crystal  space group  system  theory  remark  result  experiment
MnCoSn2  Fm-3m  -  DFT-PBEsol  not the ground state  maximum site-projected spin moment 2.531 μ_B  -
Fe3Pt  -  (111) film, about 9 Å thick, with Mn for the outermost Fe  DFT-PBE  -  maximum site-projected spin moment 3.511 μ_B  -
ordered Mg$_{0.5}$Zn$_{0.5}$O  #160  point defect N$_{\mathrm{O}}$ (next to 3 Mg and 1 Zn), +3% equibiaxial strain in (0001) ∥ cubic {111}, replacing 1 in every 14  DFT-PBE  doubtful  maximum site-projected spin moment 0.485 μ_B  -
MnBi$_2$Se$_2$Te$_2$  #166  two-dimensional crystal, number of layers: 1  DFT (LDA)  -  maximum site-projected spin moment 4.656 μ_B  -
wurtzite AlN  #186  point defect Al$_{\mathrm{i}}^{×}$, 36-atom supercell  r²SCAN+D3(BJ)  -  maximum site-projected spin moment 0.047 μ_B  -
Ge3Si3N8  P-6  neutral N vacancy (next to 3 Si), 28-atom cell  RPBE  -  maximum site-projected spin moment 0.103 μ_B  -
(11$\bar{2}$0) MnHgSSe surface  #156  d$_{slab}$ = 4.1 Å  DFT-PBEsol  -  maximum site-projected spin moment 3.984 μ_B  -
(100) ramsdellite MnO$_2$ surface  #62  d$_{slab}$ = 18.1 Å  DFT (LDA)  not the ground state  maximum site-projected spin moment 2.356 μ_B  -
ordered Ge$_{0.75}$Si$_{0.25}$O$_2$  #10  point defect N$_{\mathrm{O}}$ (site 3 of 4), doped with 6.25% nitrogen  DFT-PBE  doubtful  maximum site-projected spin moment 0.573 μ_B  -
(100) BaFe$_2$P$_2$O$_8$ surface  #2  d$_{slab}$ = 4.0 Å  DFT-PBE  -  maximum site-projected spin moment 3.481 μ_B  -
ordered W$_{0.5}$Mo$_{0.5}$S$_2$  #187  point defect Fe$_{\mathrm{Mo}}$, substitution level 1/4  PBE+D3(BJ)  -  maximum site-projected spin moment 1.763 μ_B  -
SnSiO4  Pc  N substituting for O (site 3 of 4), 6.25% N  DFT-r2SCAN  doubtful  maximum site-projected spin moment 0.608 μ_B  -
CsMnSb  #129  -  DFT-r2SCAN  -  maximum site-projected spin moment 4.113 μ_B  ordered moment 4.31 μB (for Mn, at 10 K, by neutron diffraction)
defect chalcopyrite MnGa$_2$S$_4$  -  -  DFT-PBEsol  -  maximum site-projected spin moment 4.477 μ_B  -
ordered Ge$_{0.8}$Si$_{0.2}$  #12  point defect V$_{\mathrm{Ge}}^{×}$ (site 4 of 4), 30-atom supercell  DFT-PBE  -  maximum site-projected spin moment 0.000 μ_B  -
AgCrS2  R3m  under -2% of biaxial strain in the (0001) plane  DFT-PBEsol  -  maximum site-projected spin moment 2.559 μ_B  AgCrS2 (R3m): ordered moment 2.66 μB (for Cr, at 1.5 K, by neutron diffraction, on a powder)
stishovite (SiO2)  P42/mnm  N substituting for O, under +1% of biaxial strain in the (001) plane, 12.5% N  DFT-PBEsol  doubtful  maximum site-projected spin moment 0.546 μ_B  -
Li$_2$ZrTeO$_6$  #146  point defect Pb$_{\mathrm{Li}}$ (site 2 of 2), doped with 25% lead  r²SCANh  -  maximum site-projected spin moment 0.180 μ_B  -
EuAg2Au3  P6/mmm  -  DFT-PBEsol  -  maximum site-projected spin moment 6.580 μ_B; mixing energy relative to EuAu$_5$ and EuAg$_5$ in the P6/mmm structure -12.51 meV atom⁻¹  -
CdNi2Br6  C2/m  sheet, 1 layer  DFT (LDA)  -  maximum site-projected spin moment 1.333 μ_B  -
Sr2FeO3Cl  P4/nmm  -  DFT-HSE06  -  maximum site-projected spin moment 4.156 μ_B  ordered moment 3.93 μB (for Fe, at 4 K, by neutron diffraction, on a powder)
ordered In$_{0.5}$GaAl$_{0.5}$O$_3$  #146  point defect Zn$_{\mathrm{In}}$, substitution level 1/4  DFT-PBE  -  maximum site-projected spin moment 0.080 μ_B  -
ilmenite-type NiTiO$_3$  -  point defect V$_{\mathrm{Ni}}^{×}$, 40-atom supercell  DFT-PBE  -  maximum site-projected spin moment 1.396 μ_B  -
ordered MnPSe$_{0.5}$S$_{2.5}$  -  two-dimensional crystal  DFT-PBEsol  not the ground state  maximum site-projected spin moment 4.112 μ_B  -
Rb$_2$Al$_2$As$_2$O$_7$  #44  point defect N$_{\mathrm{O}}$ (3-fold site), doped with 7.14% nitrogen  DFT-r2SCAN  doubtful  maximum site-projected spin moment 0.564 μ_B  -
wurtzite SiC  -  point defect V$_{\mathrm{C}}^{×}$, 48-atom supercell  DFT-PBEsol  -  maximum site-projected spin moment 0.095 μ_B  -
Cs$_5$RbCl$_6$  #164  point defect H$_{\mathrm{i}}^{×}$, 36-atom supercell  DFT-PBEsol  doubtful  maximum site-projected spin moment 0.764 μ_B  -
(010) LiCoF$_4$ surface  #14  d$_{slab}$ = 4.8 Å  DFT-PBE  not the ground state  maximum site-projected spin moment 2.837 μ_B  -
BaCaW2O8  C2  Cl substituting for O (site 2 of 2), 1 in 16  DFT-PBE  doubtful  maximum site-projected spin moment 0.682 μ_B  -
GeSiS4  I-4  B substituting for Ge, 1 in 5  RPBE  -  maximum site-projected spin moment 0.109 μ_B  -
CrFeBr6  R3  sheet, 2 layers  rev-vdW-DF2  not the ground state  maximum site-projected spin moment 3.740 μ_B  -
CsRbMnF$_6$  #216  -  DFT (LDA)  -  maximum site-projected spin moment 2.838 μ_B  -